hybrid DFT (HSE06) predicts that Ti at the Al position in tetragonal Al4AsP3 in I-42m (substitution level 1/16) (remark: doubtful) has a calculated widest DOS gap near the Fermi level EF of 1.595 eV.
PET-OMAD-S (machine-learned potential) predicts that orthorhombic BrCl3CsGeRb in Amm2 (remark: doubtful: the cell and its end members may not have kept one structure) has a formation energy referenced to the I4mm phases of Cs2GeCl3Br and Rb2GeCl3Br of 1.475 meV/atom.
DFT-LDA gives the (110) face of half-Heusler AsHfRh (thickness t = 6.4 Å) an E_vac − EF of 4.4 eV.
OFR2 gives tetragonal Nb4Pd5 in I4/mmm a DOS within ~0.4 eV of EF of 0.844 states/eV per atom.
SG4 predicts that Al at the Ge position in tetragonal GeHf2 in I4/mcm (substitution level 1/8) has a substitution energy of 1.3 eV.
DFT (PBEsol) predicts that cubic AuCu4Er in F-43m has a lattice parameter a of 7.004 angstrom. Experiment gives AuCu4Er (F-43m) a = 7.079 Å (AuBe5 type, 298 K, annealed at 500 C, value read from a graph, X-ray powder diffraction).
HSE12s+SOC predicts that the (11-20) face of rhombohedral AuBaMgZn in R3m (thickness t = 4.7 Å) has a DOS within ~0.2 eV of EF of 0.571 states/eV per atom.
DFT (r2SCAN) predicts that a neutral Se monovacancy (site 2 of 3) in a sheet of HfSeTe (27-atom supercell) has a vertical distance between the top and bottom atoms of 3.826 angstrom, an average nearest-neighbor outward relaxation at the defect site of 0.363 angstrom and a largest host-atom relaxation distance of 0.376 angstrom.
DFT (r2SCAN) predicts that the (110) face of tetragonal AgAuZr2 in P4mm (thickness t = 7.4 Å) has a DOS within ~0.2 eV of EF of 0.821 states/eV per atom.
HSE12s gives the (10-10) surface of Y6PdBi2 in P-62m (21.7 Å film) a calculated band gap of 0.0 eV.
DFT (PBEsol) predicts that the (10-10) surface of Mg2Ga in P63/mmc (10.8 Å film) has a surface energy γ of 0.6 J m⁻².
DFT (PBEsol) predicts that Ge at the Mn position in orthorhombic F5FrMnRb in Pmmm (substitution level 1/4) (remark: doubtful: the moment doesn't fit the electron count, so bands are partly filled on this k-mesh) has a total spin moment ms of the cell of 4.265 μB and a largest on-site spin moment of 3.750 μB.
r²SCAN+SOC predicts that orthorhombic CaIrMg2 in Cmcm (remark: doubtful: it includes the strain energy of another functional's geometry) has an E_f of -0.3 eV atom⁻¹.
GAM gives a neutral Co vacancy (next to 11 Co and 1 Rh) in RhCo8 in I4/mmm (27-atom cell) a DOS within ~0.4 eV of EF of 1.091 states/eV per atom, a degree of spin polarisation around EF of -75.11 %, a total spin moment ms of the cell of 43.5 μB and a largest on-site spin moment of 1.872 μB.
DFT (r2SCAN) gives hexagonal AgF4K3 in P63/mmc an E_f of -2.5 eV atom⁻¹.
DFT (r2SCAN) gives cubic AcLa7 in Fm-3m a calculated band gap of 0.0 eV.
DFT (r2SCAN) predicts that the (110) surface of SrTl in Pm-3m (14.2 Å film) has a surface energy γ of 0.6 J m⁻².
r²SCAN+rVV10 predicts that Ag substituting for In in CoPdAu2In in P3m1 (1 in 6) (remark: doubtful) has a substitution energy of 1.1 eV.
DFT (r2SCAN) gives K5RbAu2Br4 in C2 an average volume per atom of 37 Å³ per atom.
DFT (r2SCAN) predicts that Ag2Te2O7 in Imma has a lattice parameter a of 7.300 angstrom, a cell length b of 10.23 angstrom and a c-axis lattice parameter of 7.577 angstrom. As measured, it has a = 7.266, b = 10.143, c = 7.602 Å (on the paper's own axes).
r²SCAN+SOC predicts that the (100) surface of V5Ga3 in I-4m2 (7.3 Å film) has an E_vac − EF of 4.4 eV.
WC+SOC predicts that a neutral Al monovacancy in tetragonal AlBa2 in I4/mmm (27-atom supercell) has a DOS within ~0.4 eV of EF of 1.012 states/eV per atom.
DFT (PBEsol) gives triclinic Cs2K4Pd3PtRb2Te8 in P1 (remark: doubtful) an electron effective mass of 0.46 m_e.
r²SCAN+rVV10 gives a two-dimensional crystal of monoclinic S7SeSn2Zr2 in Pm (number of layers: 1) a cleavage energy Ecl of 0.3 J m⁻².